First-principles data

| Formula | Space group | System | Method | Remark | Result | observed |
|---|---|---|---|---|---|---|
| FeB-type TiSi(001) slab | - | 5.0 Å film | DFT (PBE) | - | density of states within about 0.2 eV of the Fermi level 1.265 states/eV per atom | - |
| orthorhombic Sb2Se3 | Pnma | - | PET-OMat-S+D3(BJ) (machine-learned potential) | - | volume 26.4 Å³ per atom | volume 27.09 Å³/atom (diffraction) |
| SnSi3H | - | sheet, with Cl for the outermost H | DFT (PBEsol) | - | electron affinity 5.13 eV | - |
| monoclinic ordered SnS0.5Te0.5(010) slab | Cm | 6.4 Å film | DFT-LDA | doubtful: it includes the strain energy of another functional's geometry | surface energy 0.58 J/m² | - |
| monoclinic BiSbS3 | C2/m | two-dimensional (2D) nanosheet, 1 layer | HSEsol | - | ionization potential 6.63 eV | - |
| AuBr | P42/ncm | sheet, 5 layers | DFT-LDA | - | ionization potential 5.52 eV | - |
| trigonal MgZn2Se3 | P3m1 | Mg_i (q = 0), 24-atom cell, from the pure elements | DFT (PBEsol) | - | formation energy 1.61 eV | - |
| rhombohedral ordered In0.5Al0.5GaO3 | R3 | - | PBE+D3(BJ) | doubtful: it includes the strain energy of another functional's geometry | energy of mixing from InAl3O6 and InGa3O6 in the R3 structure 2.237 meV/atom | - |